Computed values

Crystal	Symmetry	Theory	Result	lab value
tetragonal BiOCl	P4/nmm	r²SCAN	lattice constant a 3.894 Å; c 7.581 Å	a = 3.9, c = 7.38 Å (bismoclite, X-ray diffraction)
half-Heusler lithium zinc nitride	-	revPBE	lattice constant a 4.965 Å	a = 4.877 Å (fluorite type)
B2 LuPd	-	PBE	lattice constant a 3.446 Å	a = 3.422 Å (diffraction)
orthorhombic dinickel silicide	-	HSE06	lattice constant a 5.100 Å; b lattice parameter 3.638 Å; c 6.925 Å	a = 5.001, b = 3.727, c = 7.054 Å (powder, Guinier X-ray diffraction, on the paper's own axes)
chalcopyrite lithium gallium telluride	-	vdW-DF-cx	lattice constant a 6.354 Å; c 11.800 Å	a = 6.338, c = 11.701 Å (chalcopyrite, 300 K, powder XRD)
monoclinic Mn₂Al₃Si₃O₁₁(OH)₃	#11	PBE0	lattice constant a 8.662 Å; b lattice parameter 5.751 Å; c 9.689 Å; beta 109.30 deg	-
orthorhombic CsLu₇Se₁₁	#64	vdW-DF-cx	lattice constant a 15.765 Å; b lattice parameter 13.767 Å; c 19.396 Å	a = 15.849, b = 13.858, c = 19.509 Å (293 K, diffraction, on the paper's own axes)
rock-salt silver chloride	#225	vdW-DF-cx	lattice constant a 5.481 Å	a = 5.549 Å (chlorargyrite)